DFT-PBEsol gives Al2In2PSb3 in Cm an E_f of -0.13 eV per atom. MACE-MPA-0 (machine-learned potential) predicts that a neutral Ni-on-Sc antisite defect (Ni_Sc) in intermetallic ScPtPdNi in Pmmm (32-atom host supercell, chemical potentials taken from the elemental phases) has a formation energy of 3.33 eV. DFT-r2SCAN predicts that In substituting for Mg (site 1 of 3) in SrMg6Ga2 in P4/mmm (1 in 24) has a substitutional energy of -0.52 eV. PET-MAD-S 1.6 (machine-learned potential) gives substitutional Ag on the Pt site (Ag_Pt) (site 1 of 4) in intermetallic Pt2Cu in P3m1 (1/24 substitution) a substitutional energy of 0.60 eV. DFT (LDA) predicts that a neutral missing As atom (v_As) in Ag2Ba2AsSb in P-6m2 (24 atoms/cell) (remark: doubtful) has a total spin moment per cell of 0.426 μB and a largest on-site spin moment of 0.015 μB. When AgAlTe2 (I-42d) is measured, the band gap is 2.3 eV. HSE12 gives chalcopyrite silver aluminum telluride a computed largest E_g near the Fermi energy of 2.408 eV and a computed highest occupied to lowest unoccupied eigenvalue gap of 2.408 eV. DFT (LDA) predicts that a neutral S vacancy (site 1 of 2) in Ge3SSeTe in P1 (36-atom cell, from the pure elements) (remark: doubtful: it includes the strain energy of another functional's geometry) has a formation energy of 2.48 eV. DFT (LDA) predicts that the (11-20) intermetallic AgCu2 surface in P-3m1 (5.4-Å-thick slab) has a specific surface energy of 1.91 J m⁻². DFT-HSE06 predicts that the (110) surface plane of Rh2AgSi (rhodium silver silicide) in P4/mmm (8.1-Å-thick slab) (remark: doubtful: it includes the strain energy of another functional's geometry) has a specific surface energy of 1.69 J m⁻². DFT-r2SCAN predicts that the (10-11) surface plane of VNi6Ge6 (vanadium nickel germanide) in P6/mmm (11.3-Å-thick slab) has an electron work function of 4.86 eV. DFT-r2SCAN predicts that Nb2Cr3Fe in R-3m has a density of electronic states g(E) within roughly 0.4 eV on either side of the Fermi level of 0.799 states/eV per atom, a degree of spin polarisation around E_F of 22.11 % and a largest on-site spin moment of 2.502 μB. r2SCAN-L gives the (100) surface plane of CaTl2Br4 (calcium thallium bromide) in C2/m (18.3-Å-thick slab) an EA of 2.54 eV. DFT-PBEsol gives HgZn5S5Se in P3m1 a computed largest E_g near the Fermi energy of 0.950 eV and a computed highest occupied to lowest unoccupied eigenvalue gap of 0.950 eV. DFT-r2SCAN gives Ti2NiAs (titanium nickel arsenide) in P2_1/m an a-axis length of 4.994 Å, a b of 3.564 Å, a cell length c of 7.087 Å, a ρ_calc of 6.418 g cm⁻³, an average nearest-neighbor distance of 2.446 Å and a conventional-cell β of 109.8 °. DFT (LDA) predicts that the (10-10) intermetallic CaMgPt2Al2 surface in P-3m1 (11.4-Å-thick slab) (remark: doubtful: it includes the strain energy of another functional's geometry) has a specific surface energy of 1.84 J m⁻². DFT-HSE06 gives the (100) Al2Ga3As2Sb3 surface in I-4m2 (8.4-Å-thick slab) (remark: doubtful: the cells may differ in a second way, such as a distortion that only some of them made, so their differences needn't come from the stated change) a film thickness measured between the outermost atomic centers of 7.452 Å. WC gives NbW3Ni4Ge4 (niobium tungsten nickel germanide) in Pm a density of electronic states g(E) within roughly 0.4 eV on either side of the Fermi level of 0.475 states/eV per atom. optPBE-vdW predicts that the (100) intermetallic Ag7Cu surface in Cmmm (7.8-Å-thick slab) has an electron work function of 4.48 eV. DFT-HSE06 gives a neutral Hf-on-Zr antisite (next to 2 C and 4 N) in Hf3Zr3CN3 in P1 (30-atom cell, from the pure elements) (remark: doubtful: it includes the strain energy of another functional's geometry) a formation energy of 0.15 eV. DFT-HSE06 gives the (11-20) intermetallic MnCo3 surface in P-6m2 (4.9-Å-thick slab) a computed band gap of 0.00 eV. DFT-PBEsol predicts that NaCu3ZrTe2S2 in Cmm2 has a mean clamped-ion dielectric constant of 7.974 and a directionally averaged long-wavelength refractive index of 2.824. DFT-HSE06 predicts that substitutional In on the Si site (In_Si) (site 2 of 2) in Ni2Pt4GeSi2 in Pm (1/8 substitution) has a density of electronic states g(E) within roughly 0.4 eV on either side of the Fermi level of 0.204 states/eV per atom. DFT (LDA) gives substitutional N on the O site (N_O) (site 5 of 7) in Mg4Zn3O7 (magnesium zinc oxide) in R3m (14.3% N-doped) (remark: doubtful: the moment doesn't fit the electron count, so bands are partly filled on this k-mesh) a computed largest E_g near the Fermi energy of 0.862 eV and a computed highest occupied to lowest unoccupied eigenvalue gap of 0.000 eV. vdW-DF3-opt1 predicts that the (100) intermetallic BaCaZnBi2 surface in Cmc2_1 (9.5-Å-thick slab) has a computed band gap of 0.37 eV. r2SCAN+SOC predicts that substitutional Ag on the Pd site (Ag_Pd) (site 1 of 3) in Pd4La2As3P in P-4m2 (1/16 substitution) has a density of electronic states g(E) within roughly 0.4 eV on either side of the Fermi level of 0.349 states/eV per atom. r2SCAN+D3(BJ)-ATM+SOC gives Mg2HfZn3 in P4/mmm a density of electronic states g(E) within roughly 0.2 eV on either side of the Fermi level of 0.359 states/eV per atom. BEEF-vdW predicts that the (010) surface of Sc5HfN6 in C2/m (9.5 Å film) has a density of electronic states g(E) within roughly 0.2 eV on either side of the Fermi level of 0.242 states/eV per atom. r2SCAN+D3(BJ) gives a neutral Se-on-W antisite (next to 5 S and 1 Se) in Nb2W2S7Se in P1 (24-atom cell) an average outward displacement of the defect's nearest neighbors of 0.146 Å and a displacement d_max of the most displaced host atom of 0.307 Å. HSE06+D3 predicts that a sheet of SbSeCl in C2/m (1 layer) has an average nearest-neighbor distance of 2.655 Å, a thickness between the outermost atoms of 3.385 Å, an a-axis length of 3.947 Å and a b of 13.70 Å. DFT-PBEsol gives a (110) film of CrIr4 (about 8 Å thick ({210} on the underlying cubic axes), with Co for the outermost Ir) an average nearest-neighbor distance of 2.477 Å, a thickness between the outermost atoms of 7.024 Å and a substituent–host NN distance in the slab of 2.407 Å. DFT-PBEsol predicts that a neutral missing Mn atom (v_Mn) in intermetallic MnFe5Co2 in I4/mmm (32 atoms/cell) has a density of electronic states g(E) within roughly 0.4 eV on either side of the Fermi level of 0.955 states/eV per atom, a degree of spin polarisation around E_F of 14.11 %, a total spin moment per cell of 66.31 μB and a largest on-site spin moment of 2.634 μB. DFT-HSE06 gives La2CrFeB8 (lanthanum chromium iron boride) in Amm2 a largest on-site spin moment of 2.465 μB.